crystal & symmetry & system & method & remark & result & lab value \\
\hline
Ca$_2$Ir$_4$ZnGa$_3$ & No. 115 & neutral hydrogen interstitial, 40 atoms per supercell & HSE06 & - & mean density of states in a window of roughly ±0.4 eV centred on E$_F$ 0.272 states/eV per atom & - \\
Ca3Pt7Zn2 & C2/m & neutral Zn vacancy, 36-atom cell & PBEsol & - & mean density of states in a window of roughly ±0.4 eV centred on E$_F$ 0.526 states/eV per atom & - \\
InGa$_2$Te$_4$ & No. 82 & neutral vacancy on the tellurium sublattice, 35 atoms per supercell & r2SCAN & doubtful: this method may have relaxed the cell to another structure than the given one & mean density of states in a window of roughly ±0.4 eV centred on E$_F$ 0.170 states/eV per atom & - \\
ordered Ta$_{1.5}$Nb$_{2.5}$C$_3$Si & No. 156 & tantalum-site tungsten (site 3 of 3), with 16.7% tungsten & PBEsol & - & mean density of states in a window of roughly ±0.4 eV centred on E$_F$ 0.413 states/eV per atom & - \\
Zr6InAl & Pm-3 & - & LDA & - & mean density of states in a window of roughly ±0.4 eV centred on E$_F$ 1.139 states/eV per atom & - \\
Au5Ag4 & I4/mmm & neutral Ag vacancy, 27-atom cell & PBEsol & - & mean density of states in a window of roughly ±0.4 eV centred on E$_F$ 0.246 states/eV per atom & - \\
Rh3Sn & Pm-3m & - & r2SCAN & - & mean density of states in a window of roughly ±0.4 eV centred on E$_F$ 0.972 states/eV per atom & - \\
InGaNSb & No. 31 & nitrogen-site silicon, 1 out of 8 & PBEsol & - & mean density of states in a window of roughly ±0.4 eV centred on E$_F$ 0.135 states/eV per atom & - \\
tantalum diselenide & No. 187 & selenium-site carbon (site 1 of 4), 1 out of 32 & rVV10 & doubtful: the cells may differ in a second way, such as a distortion that only some of them made, so their differences needn't come from the stated change & mean density of states in a window of roughly ±0.4 eV centred on E$_F$ 0.597 states/eV per atom & - \\
Sr$_3$TiFe$_2$O$_9$ & No. 164 & - & r2SCAN & - & mean density of states in a window of roughly ±0.4 eV centred on E$_F$ 0.089 states/eV per atom; maximum spin magnetic moment on a single atom 3.341 μ_B & - \\
B8 aluminum phosphide & - & aluminum-site iridium, with 2.78% iridium & LDA & doubtful & mean density of states in a window of roughly ±0.4 eV centred on E$_F$ 0.206 states/eV per atom & - \\
CePdP & No. 194 & - & HSE06 & - & mean density of states in a window of roughly ±0.4 eV centred on E$_F$ 0.205 states/eV per atom; spin polarization P close to the Fermi level 27.04 %; maximum spin magnetic moment on a single atom 0.991 μ_B & - \\
V$_3$MnGa$_2$C$_2$ & No. 156 & gallium-site lead (next to 6 Ga and 6 V), with 25% lead & PBEsol & doubtful & mean density of states in a window of roughly ±0.4 eV centred on E$_F$ 0.716 states/eV per atom; total spin moment m$_s$ of the cell 3.103 μ_B; maximum spin magnetic moment on a single atom 1.498 μ_B & - \\
Au4Ag & I4/m & Zn substituting for Ag, 16.7% Zn & HSE06 & - & mean density of states in a window of roughly ±0.4 eV centred on E$_F$ 0.227 states/eV per atom & - \\
cubic zirconium carbide & - & - & SCAN+rVV10 & - & mean density of states in a window of roughly ±0.4 eV centred on E$_F$ 0.138 states/eV per atom & - \\
VW$_2$MoSi$_8$ & No. 123 & neutral tungsten antisite on the vanadium site, 48 atoms per supercell & PBEsol & - & mean density of states in a window of roughly ±0.4 eV centred on E$_F$ 0.213 states/eV per atom & - \\
BaMg$_2$AuAg & No. 107 & barium-site strontium, 1 out of 5 & r²SCAN+SOC & - & mean density of states in a window of roughly ±0.4 eV centred on E$_F$ 0.489 states/eV per atom & - \\
HfMoN$_2$ & No. 62 & - & HSE06 & - & mean density of states in a window of roughly ±0.4 eV centred on E$_F$ 0.189 states/eV per atom & - \\
MnGa$_4$ & No. 229 & - & PBEsol & - & mean density of states in a window of roughly ±0.4 eV centred on E$_F$ 0.380 states/eV per atom; maximum spin magnetic moment on a single atom 1.078 μ_B & ordered moment = 0.8 μB (cubic PtHg4 type, for Mn, 1.5 K, neutron powder diffraction) \\
Hf$_2$TiN$_3$ & No. 11 & hafnium-site zirconium (site 1 of 2), with 12.5% zirconium & PBEsol & - & mean density of states in a window of roughly ±0.4 eV centred on E$_F$ 0.357 states/eV per atom & - \\
Ca3ZnN & Pm-3m & As substituting for N, 1 in 8 & GAM & - & mean density of states in a window of roughly ±0.4 eV centred on E$_F$ 0.651 states/eV per atom & - \\
NbMoO$_4$ & No. 119 & neutral vacancy on the molybdenum sublattice, 30 atoms per supercell & r²SCAN+SOC & - & mean density of states in a window of roughly ±0.4 eV centred on E$_F$ 0.428 states/eV per atom & - \\
YRuP & No. 189 & - & mBEEF & - & mean density of states in a window of roughly ±0.4 eV centred on E$_F$ 0.297 states/eV per atom & - \\
Ta$_5$MoN$_6$ & No. 157 & nitrogen-site arsenic (next to 5 Ta), 1 out of 18 & HISS & - & mean density of states in a window of roughly ±0.4 eV centred on E$_F$ 0.194 states/eV per atom & - \\
HfGe2 & C2/c & Zr substituting for Hf, 1 in 10 & optB86b-vdW & - & mean density of states in a window of roughly ±0.4 eV centred on E$_F$ 0.291 states/eV per atom & - \\
In5Bi2Te & Fmm2 & neutral Te vacancy, 32-atom cell & HSE06 & - & mean density of states in a window of roughly ±0.4 eV centred on E$_F$ 0.419 states/eV per atom & - \\
MgZrPdZn & F-43m & neutral Zr-on-Mg antisite, 32-atom cell & HISS & doubtful: the average over energy may be far from the value at the Fermi level itself, and can even change the other way & mean density of states in a window of roughly ±0.4 eV centred on E$_F$ 0.358 states/eV per atom & - \\
Ti2Sn3SSe9 & P1 & neutral Sn vacancy (site 2 of 3), 30-atom cell & rVV10 & - & mean density of states in a window of roughly ±0.4 eV centred on E$_F$ 0.424 states/eV per atom & - \\
Pd2AgTe4 & Fd-3m & - & SG4 & - & mean density of states in a window of roughly ±0.4 eV centred on E$_F$ 0.571 states/eV per atom & - \\
Cu2Sb-type manganese aluminum germanide & - & germanium-site iron, 1 out of 8 & HSE06 & - & mean density of states in a window of roughly ±0.4 eV centred on E$_F$ 0.276 states/eV per atom; spin polarization P close to the Fermi level -13.76 %; total spin moment m$_s$ of the cell 27.55 μ_B; maximum spin magnetic moment on a single atom 3.507 μ_B & - \\
Ru$_8$PtRh$_3$ & No. 5 & long dopant–dopant distance & rev-vdW-DF2 & - & mean density of states in a window of roughly ±0.4 eV centred on E$_F$ 1.026 states/eV per atom & - \\
B11 TiAg & P4/nmm & Ta substituting for Ti, 1 in 16 & r2SCAN & - & mean density of states in a window of roughly ±0.4 eV centred on E$_F$ 0.579 states/eV per atom & - \\